According to SCAN+rVV10, CuSeO3 (space group P-1) (at 8 GPa) (remark: not the ground state) has a largest spin moment on one atom of 0.676 μB. When CuSeO3 (monoclinic, P21/c) at ambient pressure is measured, the ordered moment is 0.73 μB (for Cu, 1.5 K, neutron diffraction). According to r²SCAN, HfVSi2O7 (space group C2) has a largest spin moment on one atom of 2.404 μB.